Q: What does DFT-r2SCAN give for Mg₅S₃Se₂ (space group #71)?
A: The hole mass (harmonic mean over directions) is 0.603 m_e.

Task: estimate the PET-OMat-S (machine-learned potential) result for Pt4Al5In (space group Cm).
Answer: bulk modulus 142 GPa

Task: estimate the DFT-PBEsol result for omega-Ta.
Answer: volume 18.0 Å³ per atom
Measurements on Ta (P-421m) find a volume of 18.44 Å³/atom (295 K, diffraction).

Task: estimate the DFT-r2SCAN result for an As dopant on an Al site (As_Al) in A15 AlV₃ (1 out of 8).
Answer: substitution energy -1.40 eV

Q: What does BEEF-vdW give for a (101̄1)-oriented surface of Al₂Cu₅ (space group #166) (film thickness 11.5 Å) (remark: doubtful: it includes the strain energy of another functional's geometry)?
A: The surface energy is 1.23 J/m².

Task: estimate the DFT-HSE06 result for BiInRh (space group #216).
Answer: density of states within about 0.4 eV of the Fermi level 0.349 states/eV per atom

Task: estimate the DFT-HSE06 result for a (100)-oriented surface of FeB (space group #63) (film thickness 5.7 Å).
Answer: calculated band gap 0.00 eV
As measured, bulk FeB (Pnma) has a band gap of 0 eV (a metal, no gap).

Q: What does DFT-HSE06 give for a neutral Ru vacancy (VRu) (next to 1 C and 2 N) in Ru₂Mo₂CN (space group #6) (periodic cell with 36 atoms)?
A: The density of states within about 0.4 eV of the Fermi level is 0.421 states/eV per atom.

Q: What does DFT-PBEsol give for TiCoNi2Al4 (space group P4/mmm)?
A: The density of states within about 0.4 eV of the Fermi level is 0.580 states/eV per atom.

Task: estimate the vdW-DF-cx result for a Bi dopant on a Mn site (BiMn) in MnMg₅S₆ (space group #12) (1 out of 4).
Answer: calculated widest gap near the Fermi level 1.361 eV and calculated gap between filled and empty levels 0.000 eV

Task: estimate the DFT-r2SCAN result for a (001)-oriented surface of GaKH₂ (space group #63) (film thickness 18.0 Å).
Answer: surface energy 0.65 J/m²

Task: estimate the DFT-r2SCAN result for Bi₂AuK₅ (space group #166).
Answer: calculated widest gap near the Fermi level 0.735 eV and calculated gap between filled and empty levels 0.735 eV